First-principles data

When Cu₃As₂O₈ (P-1, triclinic) (under uniaxial strain of -0.75% in the [100] direction) is calculated with HSE06 (remark: not the ground state), the largest spin moment on one atom is 0.788 μB, the energy relative to the unstrained cell is 0.201 meV/atom and the uniaxial stress, positive in tension is -0.686 GPa.
We ran r2SCAN on TiAl₂MnO₆ (R3, rhombohedral) (biaxially strained by -1% in the (0001) plane) (remark: not the ground state) and found that its largest spin moment on one atom is 4.193 μB, its energy relative to the unstrained cell is 3.006 meV/atom and its mean in-plane stress, positive in tension is -5.136 GPa.
When RuCa₂SbO₆ (C2/m, monoclinic) is calculated with HSE06, the largest spin moment on one atom is 0.844 μB.
We ran r2SCAN on IrNa₂F₆ (P-31m, trigonal) (pressure: 2.5 GPa) and found that its largest spin moment on one atom is 0.601 μB.
We ran r2SCAN on NiCs₂Ge₂O₆ (C222₁, orthorhombic) and found that its largest spin moment on one atom is 1.650 μB.
We ran r2SCAN on MnSrSb₂ (P4/nmm, tetragonal) and found that its largest spin moment on one atom is 4.261 μB. Experimentally, MnSrSb2 (orthorhombic Pnma) has an ordered moment of 3.8 μB (for Mn, neutron diffraction).
We ran rev-vdW-DF2 on V₂MnO₂F₈ (C2/m, monoclinic) (pressure: 1 GPa) and found that its largest spin moment on one atom is 4.354 μB.
We ran rVV10+SOC on Mg4MnSTe4 (I-4) and found that its largest spin moment on one atom is 4.170 μB and its largest orbital moment on one atom, in size is 0.034 μB.